{"compound": "Ar", "space_group": "No. 229", "system": "pressure: 2 GPa", "method": "PET-OMat-S+D3(BJ) (machine-learned potential)", "volume [Å³/atom]": 32.7}
{"compound": "Hf₄Ag₃PdCu₄", "space_group": "No. 65", "method": "PBEsol", "volume [Å³/atom]": 16.1}
{"compound": "Ti₃Mo₂Cu", "space_group": "No. 123", "method": "EAM (force field)", "volume [Å³/atom]": 16.0}
{"compound": "MgCeNi₂P₂", "space_group": "No. 164", "method": "HSE06", "volume [Å³/atom]": 15.2}
{"compound": "K₂InYI₆", "space_group": "No. 146", "method": "HSE06", "volume [Å³/atom]": 48.0}
{"compound": "Rb₂UF₆", "space_group": "No. 189", "experiment": "Rb2UF6 (Cmcm): volume = 17.70 Å³/atom (diffraction)", "method": "LDA+U", "volume [Å³/atom]": 15.7}
{"compound": "Hf₄PbC₂As", "space_group": "No. 187", "method": "PET-OMat-S (machine-learned potential)", "volume [Å³/atom]": 17.0}
{"compound": "SbPOCl8", "space_group": "Pnma", "experiment": "volume = 26.86 Å³/atom (diffraction)", "method": "rVV10", "volume [Å³/atom]": 25.9}
{"compound": "MgMn3Se2Te2", "space_group": "P3m1", "method": "PBEsol", "volume [Å³/atom]": 28.1}
{"compound": "FeS", "space_group": "No. 187", "experiment": "FeS (P-62c): volume = 15.09 Å³/atom (diffraction)", "method": "PBEsol", "remark": "not the ground state", "volume [Å³/atom]": 12.7}
{"compound": "Ba₂NdRuO₆", "space_group": "No. 225", "method": "r2SCAN", "remark": "doubtful: the cell isn't fully relaxed", "volume [Å³/atom]": 15.2}
{"compound": "CdMnS2", "space_group": "Cm", "method": "PBEsol", "volume [Å³/atom]": 22.3}